BiF₂N₂Sb, sheet, in the BiAsN₂F₂ lattice | PBEsol | thickness d from the bottommost to the topmost atom: 4.939 angstrom
O₄TiV (space group P4̄2₁m, no. 113), under biaxial strain of +1.5% in the (001) plane | PBEsol | out-of-plane strain normal to (001): -0.996 %
GeNa₂O₃ (space group Cmc2₁, no. 36), under biaxial strain of +1.5% in the (001) plane | PBE | hole effective mass (harmonic mean over directions): 3.377 m_e | elastic strain energy: 1.922 meV per atom | average in-plane stress (σ_xx + σ_yy)/2 (tensile > 0): 1.535 GPa
O₂V (space group I4/mmm, no. 139), under biaxial strain of +0.5% in the (100) plane | PBEsol | magnetic moment per atom: 0.32 μB/atom
N₃Nb₂Ta (space group Cm, no. 8), ε = +1.5% along [010], all other strain components zero | PBE | N(E) within ~0.2 eV of E_F: 0.084 states/eV per atom
SeTeW, sheet | LDA | electron affinity: 3.80 eV
ZrTaTi2Si4 (space group Pmmm), at 8 GPa | optB86b-vdW | average volume per atom: 14.9 Å³/atom
cubic AgO₃Ta | r2SCAN | effective mass of electrons: 0.36 m_e
In3Ga2AlAsN5 (space group P3m1), at 8 GPa | PBEsol0 | theoretical E_g: 0.00 eV
cubic perovskite O₃SnSr | PBE0@PBE | theoretical E_g: 3.34 eV; vs measured: O3SnSr (Pnma): band gap 3.93 eV
BrNNaTi (space group R3m, no. 160), under biaxial strain of +1.5% in the (0001) plane | SCAN | average electron speed at the Fermi level: 2.444 10⁵ m/s | largest local magnetic moment (spin contribution): 0.848 μ_B
chalcopyrite AlCuTe₂, -1.2% strain applied along the [110] axis | SevenNet-l3i5 (machine-learned potential) | average volume per atom: 27.8 Å³/atom
ordered Cd₀.₂₅Zn₀.₇₅Se (space group P4̄3m, no. 215) | PET-MAD-S 1.6 (machine-learned potential) | isotropic shear modulus μ (Hill approximation): 25.15 GPa | E_Hill: 65.78 GPa | second-order elastic constant C11: 78.57 GPa | second-order elastic constant C12: 46.19 GPa | second-order elastic constant C44: 33.80 GPa
AgCo (space group P6̄m2, no. 187) | MACE-MPA-0 (machine-learned potential) | formation energy from the elements: 0.45 eV per atom
AgF₄Sc (space group R3̄m, no. 166) | PW91 (remark: doubtful) | hole effective mass (harmonic mean over directions): 5.046 m_e
ordered Hf₀.₅Ti₀.₅N (space group C2, no. 5) | PBEsol | minimum first-shell coordination distance d_min of Hf: 2.176 angstrom | maximum first-shell Hf–neighbour separation r_max: 2.226 angstrom
I₂KTl (space group P4/mmm, no. 123) | PBE | average volume per atom: 40.1 Å³/atom
ordered AlP₀.₅As₀.₅ (space group P3m1, no. 156), under biaxial strain of +1% in the (0001) plane | GFN1-xTB (tight binding) | average volume per atom: 21.8 Å³/atom
IrSi (space group Pm3̄m, no. 221) | SevenNet-0 (machine-learned potential) (remark: doubtful: the cell is unstable against strain in DFT) | B_0: 292 GPa
ordered ZnSe₀.₅Te₀.₅ (space group P3m1, no. 156) | Stillinger-Weber (force field) | B_0: 78 GPa
ordered Al₀.₂₅Ga₀.₇₅N (space group Cc, no. 9) | PBEsol | ΔE relative to the Cm ordered structure (42% unlike pairs): -0.622 meV per atom
AsB (space group P6₃/mmc, no. 194) | GFN1-xTB (tight binding) | average volume per atom: 17.1 Å³/atom; vs measured: AsB (F-43m): volume 13.63 Å³/atom (diffraction)
GeO2 (space group C2221), +2% biaxial strain in the (001) plane | HSE06@PBE | theoretical minimum direct energy gap: 5.301 eV; vs measured: unstrained GeO2 (rutile, P42/mnm): band gap 4.68 eV
BiSb₃Te₆, sheet, biaxially strained in plane by +0.5% | HSE06 | theoretical E_g: 1.08 eV